Calculated properties

| Compound | Space group | System | experimental value | Functional | Remark | Result |
|---|---|---|---|---|---|---|
| orthorhombic perovskite KCaF$_{3}$ | - | - | KCaF3 (Pnma): density = 2.67 g/cm³ (single crystal, laser host, lightly Yb-doped) | DFT (r2SCAN) | - | mass density 2.73 g cm⁻³; energy above the lowest-energy combination of other phases 1 meV per atom; cohesion energy 4.83 eV atom⁻¹ |
| Ce1 La2 O4 S1 | #166 | - | - | r2SCAN+U | - | mass density 6.15 g cm⁻³; energy above the lowest-energy combination of other phases 24 meV per atom |
| LaCoCu | P-6m2 | - | - | DFT (r2SCAN) | - | largest site-resolved magnetic moment 1.58 μ_B; magnetic polarization J 0.19 T; magnitude of the spin polarization at the Fermi level 18 %; energy of the lowest non-ferromagnetic order relative to the ferromagnetic state 32 meV per magnetic atom |
| TlHf2Te4 | R3m | - | - | r2SCAN+rVV10 | - | magnetic moment per atom 0.0 Bohr magnetons per atom |
| Ba2BiNiO6 | Fm-3m | - | - | DFT (r2SCAN) | - | mass density 7.78 g cm⁻³; energy above the lowest-energy combination of other phases 102 meV per atom; cohesion energy 4.68 eV atom⁻¹; Fermi-level density of states 0.12 per eV per atom |
| luzonite Ga3AlAs4 | P-43m | - | - | the study of doping limits (r2SCAN+rVV10, against HSE06's band edges) | - | p-type pinning energy relative to the VBM -0.62 eV; E$_{C}$ − E$_{F}$ at the n-type doping limit -0.16 eV |
| F4 La2 S1 | #166 | - | - | DFT (r2SCAN) | - | magnetic moment per atom 0.0 Bohr magnetons per atom |
| Ba1 Be3 H2 O4 | #40 | - | - | DFT (r2SCAN) | - | formation enthalpy -2.3 eV atom⁻¹ |
| 0.8 µm of Al3GaP4, doped to 1e15 cm⁻³ | - | - | - | VASP (PBE) | an upper limit | log10 of the tunneling current density at breakdown -20 A/cm² |
| ⅔ I + ⅓ NC on the Si face of 3C-SiC(111) | - | - | - | VASP (PBE) | counted from the hydrogen-terminated face | induced surface stress Δσ$_{s}$ -9.32 N/m |
| SnS, doped with 10^18.5 cm⁻³ Li, grown at 350 °C with anion share 1 and 10^−2 bar of hydrogen, annealed at 250 °C | - | - | - | Our DFT code (r2SCAN) | hydrogen from H2 or its compound with the anion, whichever gives it the lower chemical potential | log10 of the p-type carrier density in 1/cm³ 19.63; log10 of the solubility limit in cm⁻³ 20.27; dopant chemical potential relative to saturation -0.353 eV |
| Ca1 H2 O2 | #164 | - | density = 2.23 g/cm³ (portlandite), cohesive energy = 2097.9 kJ/mol, or 4.3487 eV per atom (298 K, enthalpy of atomisation at 298.15 K) | DFT (r2SCAN) | - | mass density 2.29 g cm⁻³; energy above the lowest-energy combination of other phases -43 meV per atom; cohesion energy 4.50 eV atom⁻¹ |
| (001) Au2 Cs1 Ge2 surface | #63 | - | - | DFT-PBE | - | vacuum work function 1.2 eV |
| (001) Al1 Mn1 surface | #129 | - | - | DFT-PBE | - | vacuum work function 3.3 eV |
| Dy6 Ni16 Si7 | #225 | - | - | DFT (r2SCAN) | - | volume per atom 14 Å3/atom |
| Cr4 Ga8 Li1 | #139 | - | - | DFT (r2SCAN) | - | formation enthalpy -0.1 eV atom⁻¹ |
| Nb1 S2 Sn1 | #187 | - | Nb1 S2 Sn1 (P63/mmc): volume = 20.78 Å³/atom (diffraction) | DFT (r2SCAN) | - | volume per atom 22 Å3/atom |
| InSe: monolayer InSe with 1 Au and 2 O added, and 1 Se removed, structure adaf04 | - | - | - | Our DFT code (PBEsol) | - | total energy change from the initial state -2.81 eV |
| WSe$_{2}$ grown at 1100 °C (anion share 0.6) with Nb at a doping level of 10^20.54 cm⁻³ | - | - | - | VASP (PBEsol with hybrid band edges) | - | log10 of the p-type carrier density in 1/cm³ 20.54; acceptor energy level 0.139 eV; log10 of the solubility limit in cm⁻³ 20.86; dopant chemical potential relative to saturation -0.208 eV |
| rock-salt ThP | - | - | density = 8.81 g/cm³ (NaCl type, 298 K, P-deficient), cohesive energy = 1270 kJ/mol, or 6.581 eV per atom (heats of formation) | r2SCAN+rVV10 | - | mass density 8.72 g cm⁻³; energy above the lowest-energy combination of other phases -301 meV per atom; cohesion energy 6.69 eV atom⁻¹; Fermi-level density of states 0.59 per eV per atom |
| (001) Bi1 Cu1 La1 Sb1 surface | #129 | - | - | learned potential, on a structure that it relaxed and DFT didn't | - | E$_{ads}$(H) from an ML potential on its own relaxed geometry without DFT relaxation -0.17 eV; adsorption energy of CH$_{3}$ predicted by a machine-learned interatomic potential on its own optimized structure, with no DFT optimization 0.49 eV; MLIP-predicted ΔE_H* − ΔE_CH$_{3}$* on a structure relaxed with the MLIP only -0.67 eV |
| crystalline RuAl (B$_{2}$) at Al-richness level 0.6 | - | - | - | VASP (PBEsol) | - | share of the leading facets 93.4 %; average work function Φ$_{avg}$ 3.24 eV; average surface stress -1.70 N/m |
| Cu2Al | I4/mmm | - | - | DFT (r2SCAN) | - | mass density 6.96 g cm⁻³; energy above the lowest-energy combination of other phases 10 meV per atom; cohesion energy 4.02 eV atom⁻¹; Fermi-level density of states 0.22 per eV per atom |
| BAs grown at 900 °C (anion share 1) with Be at a doping level of 10^18 cm⁻³ | - | - | - | VASP (PBEsol) | - | log10 of the p-type carrier density in 1/cm³ 17.86; acceptor energy level 0.0454 eV; log10 of the solubility limit in cm⁻³ 19.87; dopant chemical potential relative to saturation -0.692 eV |
| 1.7 µm of Ga2AsP, doped to 1e15 cm⁻³ | - | - | - | VASP (mBJ) | an upper limit | log10 of the tunneling current density at breakdown -20 A/cm² |
| BN: monolayer hexagonal BN with 3 C and 1 O added, and 3 B removed, structure 3619e6 | - | - | - | Our DFT code (PBEsol) | - | total energy change from the initial state -2.93 eV |
| BaPtZn | P4/nmm | (001) surface | - | r2SCAN+rVV10 | - | vacuum work function 2.1 eV |
| Ga1 La1 Sr1 | #63 | - | - | DFT-PBE | - | volume per atom 37 Å3/atom |
| cation-initiated AlGaIn2As4 on AlGa3As2Sb2 under +0% strain | - | - | - | Our DFT code (PBE) | positive if it keeps its carrier in the second material | valence band offset 0.347 eV; CB offset -0.157 eV |
| O3 P1 Tl1 | #4 | - | - | r2SCAN+rVV10 | - | formation enthalpy -2.0 eV atom⁻¹ |
| Ni3BeAlSi | Cmcm | - | - | DFT (r2SCAN) | - | mass density 6.35 g cm⁻³; energy above the lowest-energy combination of other phases 33 meV per atom; cohesion energy 4.88 eV atom⁻¹; Fermi-level density of states 0.37 per eV per atom |
| CaPdBi | F-43m | (111) surface | - | r2SCAN+rVV10 | - | surface energy per unit area 1.0 J/m^2 |